First-principles data

At the r2SCAN level, KTlCdSiS4 in I222 shows a m_h* (harmonic average over directions) of 1.409 m_0.
At the r2SCAN level, Co5Pt4Ni4 in I4/m shows a volume per atom of 12 Å3/atom.
According to N12, Y2ScIrGa3Ge2 in Amm2 has a D(E) averaged from about 0.4 eV below to about 0.4 eV above E_F of 0.307 states/eV per atom.
According to PBEsol, La3V2N6 in I4/mmm has a volume per atom of 13 Å3/atom. Experimentally, La3V2N6 (I4/mmm) has a volume of 14.01 Å³/atom (diffraction).
According to PET-OMAD-S (machine-learned potential), Sr2In3 in Fdd2 has a volume per atom of 31 Å3/atom.
According to HSE06, a neutral O vacancy (site 2 of 3) in LiLa2ReO6 in P21/c (40-atom cell, from the pure elements) (remark: doubtful: it includes the strain energy of another functional's geometry) has an E_f of 4.7 eV.
According to PBEsol+D3(BJ), BaSr3S4 in P4/mmm has a m_h* (harmonic average over directions) of 0.500 m_0.
According to rVV10, HfTaSeTe3 in Pm has a D(E) averaged from about 0.4 eV below to about 0.4 eV above E_F of 0.494 states/eV per atom.